Simulation summary

CoNi2Al4 (R-3m), (0001) surface, 6.5 Å film by HISS -> work function Φ 4.70 eV
ZrAg2In (Fm-3m) by HSE06 -> electronic DOS in a window of about ±0.2 eV centered on the Fermi energy 0.307 states/eV per atom, mean Fermi velocity ⟨vF⟩ 7.892 10⁵ m/s
PtCo2 (I41/amd, #141), (001) surface, 5.5 Å film by PBEsol+SOC -> theoretical band gap 0.00 eV
HgCd4S4Se (Imm2, #44), (100) surface, 8.3 Å film by TM -> electron affinity χ 4.36 eV
NaHS (R3m, #160), Sb substitutional on S, 1 in 12 by r2SCANh -> theoretical widest DOS gap near the Fermi level EF 2.571 eV, theoretical E_LUMO − E_HOMO 0.000 eV, net spin magnetization integrated over the cell 1 μ_B, maximum site-projected spin moment 0.535 μ_B
Ag2HgGeSTe3 (Cm), P substituting for S, 1 in 4 by HSE06 -> theoretical widest DOS gap near the Fermi level EF 0.398 eV, theoretical E_LUMO − E_HOMO 0.000 eV
Sc4S5Se (C2/m), (010) surface, 5.5 Å film by N12-SX -> theoretical band gap 1.54 eV
Sc5SbTe5 (P-1, #2), neutral Te antisite on the Sc site (site 2 of 3), 33-atom cell by HSE06 -> electronic DOS in a window of about ±0.4 eV centered on the Fermi energy 0.177 states/eV per atom
IrSr3O6 (P21/c, #14) by r2SCAN+D3(BJ)-ATM (remark: not the ground state) -> theoretical widest DOS gap near the Fermi level EF 0.544 eV, theoretical E_LUMO − E_HOMO 0.544 eV
In5Al3As8 (Pm), neutral In-on-As antisite (site 3 of 8), 32-atom cell, from the pure elements by r2SCAN+D3(BJ) (remark: doubtful: it includes the strain energy of another functional's geometry) -> ΔEf 2.61 eV
GaIrY2 (P4/mmm, #123), neutral N in an interstitial position, 32-atom cell, from the pure elements by TM (remark: doubtful: it includes the strain energy of another functional's geometry) -> ΔEf -1.71 eV
Sc4InGa3N8 (P3m1), neutral N vacancy (site 3 of 8), 48-atom cell by r2SCAN (remark: doubtful: the moment doesn't fit the electron count, so bands are partly filled on this k-mesh) -> net spin magnetization integrated over the cell 0.846 μ_B, maximum site-projected spin moment 0.067 μ_B
ReSi11N16 (P1) by HSE06 -> lattice parameter a 5.697 Å, length of lattice vector b 7.782 Å, unit-cell edge length c 7.785 Å
PdCoSi (P4/nmm, #129), (100) surface, 7.0 Å film by HSE06 (remark: doubtful: it includes the strain energy of another functional's geometry) -> E_surf 2.10 J/m^2
Zr8Ge2C3N3 (P-3m1, #164) by MS-B86bl -> electronic DOS in a window of about ±0.4 eV centered on the Fermi energy 0.294 states/eV per atom
Al4SrBa (F-43m, #216), neutral Al vacancy, 24-atom cell, from the pure elements by LDA (remark: doubtful: it includes the strain energy of another functional's geometry) -> ΔEf 1.21 eV
Hf3Ba2O8 (C2/m, #12), (110) surface, 5.7 Å film by PBEsol -> ionisation energy 4.98 eV
InAu3Cu5 (Imm2, #44) by r2SCAN -> electronic DOS in a window of about ±0.4 eV centered on the Fermi energy 0.298 states/eV per atom, mixing energy relative to Cu8In and Au8In in the I4/mmm structure -26.55 meV per atom
Zn2SeTe (I-42d), (110) surface, 6.2 Å film by HSE06 -> mean nearest-neighbour (NN) spacing 2.462 Å, slab thickness between the outermost nuclei 4.711 Å, shortest interatomic distance d_min 2.391 Å
Pt3CoPd4Fe (Cm, #8) by HSE06 -> theoretical band gap 0.00 eV
Ta2NbWS8 (P-6m2) by mBEEF -> electronic DOS in a window of about ±0.4 eV centered on the Fermi energy 0.489 states/eV per atom
CsCl-type CsH (Pm-3m), (110) surface, 15.8 Å film by HSE06 (remark: doubtful: the cell, or its vacuum, may be too small for this result) -> electron affinity χ 0.64 eV
In3SnBi (P21/m) by PBEsol -> shortest interatomic distance d_min 3.126 Å
Sr2PdNi3Sn4 (P-4m2) by HSE06 -> electronic DOS in a window of about ±0.4 eV centered on the Fermi energy 0.457 states/eV per atom
AlIn2ScN4 (R3m, #160), Pb substitutional on Al, 1 in 4 by BEEF-vdW (remark: doubtful: it includes the strain energy of another functional's geometry) -> substitutional energy 5.48 eV
ZnCdSeTe (I212121, #24), Hg substitutional on Zn, 1 in 8 by PET-OMat-S (machine-learned potential) -> substitutional energy 0.88 eV
NbRuNiAl (F-43m), (110) surface, 4.3 Å film by HISS -> work function Φ 4.17 eV
WBa2O5 (Pnma, #62) by r2SCAN+rVV10 -> theoretical widest DOS gap near the Fermi level EF 3.249 eV, theoretical E_LUMO − E_HOMO 3.249 eV; vs measured: band gap 3.9 eV (powder, UV-vis diffuse reflectance)
SnAg2BaSe3Te (P1, #1), Al substitutional on Sn, 1 in 4 by r2SCAN+rVV10 (remark: doubtful: it includes the strain energy of another functional's geometry) -> substitutional energy -1.20 eV
rock-salt BiPu by PBEsol (remark: not the ground state) -> mean atomic volume 31.3 Å^3/atom
NiCoFeB3 (Cm, #8), neutral B vacancy (site 4 of 6), 36-atom cell by PBEsol (remark: doubtful) -> net spin magnetization integrated over the cell 3.442 μ_B
CaSr3O4 (Cmmm, #65), S substitutional on O (next to 2 Ca and 4 Sr), 1 in 16 by PBE0 -> theoretical widest DOS gap near the Fermi level EF 5.258 eV, theoretical E_LUMO − E_HOMO 5.258 eV